DFT results

When CdSmPd (P-62m) is calculated with SevenNet-0 (machine-learned potential), the ΔE<sub>f</sub> is -0.7 eV per atom.
When CaMgB<sub>8</sub> (Pmn2<sub>1</sub>) is calculated with r2SCAN (remark: doubtful: it includes the strain energy of another functional's geometry), the ΔE<sub>f</sub> is -0.3 eV per atom.
We ran PBEsol on fcc metallic lithium and found that its C<sub>44</sub> is 11.75 GPa.
When LaTaO4 (P21/c) is calculated with r2SCAN (remark: doubtful), the electron band mass is 0.67 mₑ.
When WVN<sub>2</sub> (P-3m1) is calculated with SevenNet-0 (machine-learned potential) (remark: without LO-TO splitting), the highest phonon wavenumber at q = 0 (without LO–TO splitting) is 603 cm^-1.
When γ-TiFeH<sub>2</sub> (Cmmm) is calculated with PBE, the magnetic moment per atom is 0.0 μB per atom.
We ran revPBE on Li2VNbO6 (R3) (remark: doubtful: it includes the strain energy of another functional's geometry) and found that its ΔE<sub>f</sub> is -2.3 eV per atom.
Experiment gives Ag (Fm-3m) a volume of 16.87 Å³/atom (diffraction). When elemental silver is calculated with revPBE, the V/N is 18 Å³ per atom.
When Ga<sub>3</sub>N<sub>2</sub>P (P3m1) is calculated with PBEsol, the theoretical density is 5.319 g/cm^3, the mean distance to the closest neighbouring atom is 2.029 Å, the a-axis lattice constant is 3.387 Å, the c-axis length is 16.86 Å and the average nearest-neighbor distance at the 4-coordinate P site is 2.252 Å.
We ran PBEsol on zirconium titanate (P2<sub>1</sub>/c) and found that its electron band mass is 0.92 mₑ.
When AgCu<sub>2</sub>Bi (F-43m) is calculated with RPBE (remark: doubtful: it includes the strain energy of another functional's geometry), the ΔE<sub>f</sub> is 0.3 eV per atom.
We ran PBE on Sn<sub>2</sub>Ge<sub>3</sub>Pb<sub>3</sub> (P3m1) and found that its lowest optical-branch frequency at the BZ center (negative for an imaginary mode) is 20.09 cm^-1.